Computed values

compound  symmetry  case  functional  remark  result  measured
Rb2TeBrCl3I2  Cm  -  PET-MAD-S 1.6 (machine-learned potential)  -  E_form -1.31 eV/atom  -
tetragonal MgGa₆Al intermetallic  P4/mmm, #123  neutral aluminum vacancy, 32-atom cell  DFT-r2SCAN  -  electronic DOS in a window of about ±0.4 eV centered on the Fermi energy 0.350 states/eV per atom  -
rhombohedral LaZnAsN  R3m, #160  -  DFT-r2SCAN  -  cell parameter a 3.983 Å; c 18.13 Å; crystallographic density Dx 5.864 g/cm3; mean NN distance 2.184 Å; minimum atomic pair distance r_min 1.914 Å  -
tetragonal CoNi₂CuAl₄ intermetallic  P4mm, #99  neutral nickel vacancy (site 2 of 2), 32-atom cell  DFT-r2SCAN  -  electronic DOS in a window of about ±0.4 eV centered on the Fermi energy 0.309 states/eV per atom; spin polarisation in the vicinity of the Fermi level 6.08 %; total magnetization of the cell 2.738 μ_B; largest local spin magnetic moment μ_spin 0.846 μ_B  -
cubic TaCo₂Al intermetallic  Fm3̄m, #225  nickel-on-cobalt substitution, 1 in 16  PBEsol+DMFT  -  largest paramagnetic-state d-shell local moment at long times 0.514 μ_B; largest instantaneous d-shell magnetic moment 1.463 μ_B  -
monoclinic lutetium zinc oxide Lu₂ZnO₄  C2/m, #12  silver-on-zinc substitution, 1 in 4  r2SCAN+D3(BJ)  -  total magnetization of the cell 1 μ_B; largest local spin magnetic moment μ_spin 0.319 μ_B  -
tetragonal ScAg₈ intermetallic  I4/mmm, #139  (110) surface, 18.3 Å film  r2SCAN+SOC  -  electronic DOS in a window of about ±0.2 eV centered on the Fermi energy 0.462 states/eV per atom  -
perovskite potassium iron(II) fluoride  -  -  PBEsol+DMFT  -  largest paramagnetic-state d-shell local moment at long times 3.912 μ_B; largest instantaneous d-shell magnetic moment 3.923 μ_B  -
tetragonal Ba₆In₄O₁₀TeSe  I4/mmm, #139  -  DFT-HSE06  -  calculated bandgap energy 1.06 eV  -
trigonal In₂Al₄As₃Sb₃  P3m1, #156  phosphorus-on-arsenic substitution (site 1 of 3), 1 in 9  r2SCANh  -  calculated width of the largest electronic gap close to EF 0.652 eV; calculated HOMO-LUMO gap 0.652 eV  -
tetragonal ordered Mg₀.₈Zn₀.₂In  P4/mmm, #123  (110) surface, 6.7 Å film  r2SCAN+SOC  -  calculated bandgap energy 0.00 eV  -
cubic strontium zinc nitride Sr₃ZnN  Pm3̄m, #221  neutral nitrogen vacancy, 35-atom cell  rev-vdW-DF2  -  electronic DOS in a window of about ±0.4 eV centered on the Fermi energy 0.791 states/eV per atom  -
TaTe2H  R3m  Br substituting for Te (site 2 of 2), 1 in 32  optPBE-vdW  doubtful  ΔE_sub 0.35 eV  -
TaNb14Mo  P4/mmm  neutral N interstitial, 32-atom cell  r2SCAN+SOC  -  electronic DOS in a window of about ±0.4 eV centered on the Fermi energy 1.082 states/eV per atom  -
hexagonal Zr₃PtPd₂Zn₃ intermetallic  P6̄2m, #189  (101̄0) surface, 12.3 Å film  DFT-PBEsol  -  electronic DOS in a window of about ±0.2 eV centered on the Fermi energy 0.785 states/eV per atom  -
tetragonal ordered Mg₀.₂Zn₀.₈Pt  P4/mmm, #123  -  SevenNet-0 (machine-learned potential)  -  incompressibility 168 GPa  -
tetragonal VAu₃ intermetallic  P4/nmm, #129  (100) surface, 4.7 Å film  DFT-PBEsol  -  electronic DOS in a window of about ±0.2 eV centered on the Fermi energy 0.338 states/eV per atom  -
CaAuGa  Imm2  (100) surface, 9.0 Å film  DFT-r2SCAN  -  mean NN distance 2.741 Å; separation of the film's two opposite outermost atomic planes 6.968 Å; minimum atomic pair distance r_min 2.531 Å  -
tetragonal yttrium scandium oxide Y₂Sc₂O  P4/mmm, #123  neutral scandium vacancy (14-fold site), 30-atom cell, from the pure elements  DFT-HSE06  doubtful: it includes the strain energy of another functional's geometry  formation enthalpy 2.91 eV  -
tetragonal lanthanum ruthenium telluride La₅RuTe₄  I4/m, #87  -  DFT-HSE06  -  calculated bandgap energy 0.00 eV  -
hexagonal iron tetraboride (FeB₄)  P6₃/mmc, #194  -  PET-OMat-S (machine-learned potential)  -  cell volume per atom 7.1 Å³/atom  FeB4 (Pnnm): volume 7.28 Å³/atom (diffraction)
ZrTaTiWC4  Cm  -  DFT-HSE06  -  electronic DOS in a window of about ±0.4 eV centered on the Fermi energy 0.281 states/eV per atom; Voigt–Reuss–Hill shear modulus 218.6 GPa; VRH Young's modulus 531.8 GPa; highest Γ-point phonon frequency of the simulation cell 734.2 cm⁻¹; excess enthalpy over a mechanical mixture of C2/m ZrTi₂WC₄ and C2/m ZrTa₂WC₄ -10.59 meV/atom; VRH Poisson's ratio 0.216  -
HfTa5W6  Immm  (001) surface, 13.7 Å film  DFT-r2SCAN  -  surface energy 3.08 J m-2  -
MgRh2In  Fm-3m  -  OFR2  doubtful: it includes the strain energy of another functional's geometry  E_form -0.53 eV/atom  -
triclinic ordered ReSe₀.₅Te₁.₅  P1̄, #2  two-dimensional (2D) nanosheet, 1 layer  rVV10  -  electron effective mass 1.70 m0  -
Hf3Pt2PdZnIn2  -  (010) film, about 13 Å thick ({10-10} on the underlying hexagonal axes), with Tl for the outermost In  DFT-r2SCAN  -  workfunction 4.23 eV  -
monoclinic platinum nickel silicide PtNi₃Si₄  P2₁/m, #11  tin-on-silicon substitution (next to 6 Ni and 2 Si), 1 in 16  DFT-HSE06  -  electronic DOS in a window of about ±0.4 eV centered on the Fermi energy 0.207 states/eV per atom  -
rhombohedral YBiC₃N₆  R3c, #161  -  MACE-MPA-0 (machine-learned potential)  -  incompressibility 83 GPa  -
Mg4Pt2Ga3  C2/m  (100) surface, 13.6 Å film  DFT (LDA)  -  workfunction 2.95 eV  -
Zr2AuAg  P4/mmm  (110) surface, 4.3 Å film  DFT-r2SCAN  -  electronic DOS in a window of about ±0.2 eV centered on the Fermi energy 1.310 states/eV per atom  -
tetragonal ScAuAg intermetallic  P4/nmm, #129  (100) surface, 7.0 Å film  optB88-vdW  -  workfunction 4.00 eV  -
rhombohedral strontium nickel silicide SrNiSi₂  R3m, #160  -  HSE03  -  calculated bandgap energy 0.00 eV  -